Simulation summary

- Ta4NbC5 in R-3m, B substituting for C (site 2 of 3), 6.67% B: GGA-PBEsol electronic DOS in a window of about ±0.4 eV centered on the Fermi energy 0.332 states/eV per atom
- ordered ZrSi₀.₅Ge₀.₅ in Pmn2₁, (100) surface plane, d_slab = 5.7 Å: GGA-PBEsol mean nearest-neighbor separation 2.578 Å, film thickness t from the outermost nuclear positions 4.074 Å, separation of the closest pair of atoms 2.459 Å
- ordered Ga₀.₅Al₀.₅Sb in P3m1: GGA-PBE lattice parameter a 4.389 Å, c 7.222 Å, crystal density 4.689 g/cm³, mean nearest-neighbor separation 2.691 Å, mean bond length at the Al site for 4-fold coordination 2.695 Å
- sellaite (MgF₂), neutral F vacancy, 24-atom host supercell: r²SCAN (remark: doubtful) M_tot per cell 1 Bohr magnetons, largest on-site spin moment 0.038 Bohr magnetons
- chalcopyrite CuGaSe₂, Cl replacing Se, x_Cl = 6.25%: GGA-PBEsol lattice parameter a 5.583 Å, c 11.14 Å, average bond length at the dopant site (4 nearest neighbors) 2.537 Å, ΔV_atom/V_atom 1.099 %
- AlB2N3 in Cm, (010) surface, 4.0 Å film: GGA-PBE surface formation energy 2.10 J m⁻²
- MoCr₂Ge₆ in C222: PBEsol0 (remark: doubtful: the step to a band edge, which was taken from another method's bands, may not hold here) computed E_g^dir 1.657 eV
- ordered Hf₀.₂₅Ti₀.₇₅O₂ in Immm, neutral Ti vacancy (site 1 of 2), 36-atom simulation cell, with respect to the elemental phases: GGA-PBEsol energy of formation 15.42 eV
- GaInAsSb in P3m1, (112̄0) surface plane, d_slab = 6.6 Å: GGA-PBE mean nearest-neighbor separation 2.573 Å, film thickness t from the outermost nuclear positions 4.904 Å, separation of the closest pair of atoms 2.443 Å
- YScAl₂N₄ in Pmmm: DFT-LDA m_e* 0.22 m_e
- auricupride (Cu₃Au), (111) surface plane, d_slab = 6.4 Å: GGA-PBEsol (remark: doubtful: the k-mesh, or the interpolation on it, may be too coarse) electronic DOS in a window of about ±0.2 eV centered on the Fermi energy 0.512 states/eV per atom
- Sb₂Se₃ in Pnma, two-dimensional structure, thickness 1 layer: PBE+rVV10L computed E_g^dir 0.833 eV; vs lab value: bulk Sb2Se3 (orthorhombic, Pnma): smallest direct gap 1.17 eV (298 K)
- SnPt₂S₆ in P3̄m1, neutral S vacancy (site 3 of 3), 36-atom host supercell: PBE+D3(BJ) computed ε(lowest unoccupied) − ε(highest occupied) 0.155 eV
- Zr₂N in P4₂/mnm: rev-vdW-DF2 average volume per atom 16.2 Å³ per atom
- CaMgC2N4 in C2/m, (010) surface, 3.4 Å film: GGA-PBEsol E_vac − E_VBM 5.73 eV
- WS₂, neutral S-on-W antisite defect in a sheet, 36-atom host supercell: HSE EA 4.70 eV
- Bi₄Te₃ in C2/m: PBE+D3(BJ) average volume per atom 33.9 Å³ per atom; vs lab value: Bi4Te3 (R-3m): volume 34.22 Å³/atom (diffraction)
- PtPdTe₄ in C2/m: DFT-LDA (remark: doubtful: it includes the strain energy of another functional's geometry) formation energy -0.29 eV atom⁻¹
- Au₃AgCu₂Sn₂ in Pm: GGA-PBE mean bond length at the Au site for 12-fold coordination 2.968 Å
- NbWSe₄ in P6̄m2, Ta replacing Nb, on 1 of 4 sublattice sites: rVV10 lattice parameter a 3.427 Å, c 13.06 Å, average bond length at the dopant site (6 nearest neighbors) 2.613 Å, ΔV_atom/V_atom 0.092 %
- MgV₂O₆ in C2/m, (010) surface plane, d_slab = 5.2 Å: PBE+U (remark: doubtful: it includes the strain energy of another functional's geometry) surface formation energy 0.42 J m⁻²
- NiAs-type TiAs, (112̄0) surface plane, d_slab = 7.2 Å: GGA-PBE electronic DOS in a window of about ±0.4 eV centered on the Fermi energy 0.760 states/eV per atom
- Cd₂HgZn₂S₅ in R3m: GGA-PBE harmonic average of the effective mass of holes over crystal directions 0.295 m_e, polycrystalline shear modulus in the Voigt-Reuss-Hill approximation 20.59 GPa, Hill-averaged Young's modulus 55.16 GPa, C11 86.68 GPa, C12 40.69 GPa
- ScAlN2 in R3m, neutral Sc vacancy, 28-atom cell: HSEsol computed largest spacing between adjacent energy levels near the Fermi level 1.482 eV, computed ε(lowest unoccupied) − ε(highest occupied) 1.376 eV, M_tot per cell 3 Bohr magnetons, largest on-site spin moment 0.562 Bohr magnetons
- ordered Hf₀.₅Zr₀.₅Cl₄ in P2: PBE0 (remark: doubtful: it includes the strain energy of another functional's geometry) E_mix (ref. HfCl₄ and ZrCl₄, both P2/c) -0.110 meV per atom
- InAlPAs in R3m, (11-20) surface, 8.1 Å film: HSE computed E_g^dir 2.356 eV
- InGaSSe in P3m1, two-dimensional structure, 2L: optB88-vdW (remark: doubtful) EA 4.72 eV
- Pt2Mo-type VNi2 in Immm, (001) surface, 11.3 Å film: revPBE electronic DOS in a window of about ±0.2 eV centered on the Fermi energy 1.210 states/eV per atom
- La₂PdPt₃Ga₃Al₃ in P3m1: GGA-PBEsol computed bandgap energy 0.00 eV
- Pt₅PdSi₃ in C2, (100) surface plane, d_slab = 6.1 Å: GGA-PBE work function 5.10 eV
- ordered PtGe₀.₅Si₀.₅, slab cut parallel to the (001) plane, thickness: approx. 11 Å, indexing: ordered cell: vdW-DF-C09 electronic DOS in a window of about ±0.2 eV centered on the Fermi energy 0.383 states/eV per atom
- AuAg in R3̄m: GGA-PBEsol electronic DOS in a window of about ±0.2 eV centered on the Fermi energy 0.271 states/eV per atom, mean carrier speed at the Fermi energy 13.24 10⁵ m/s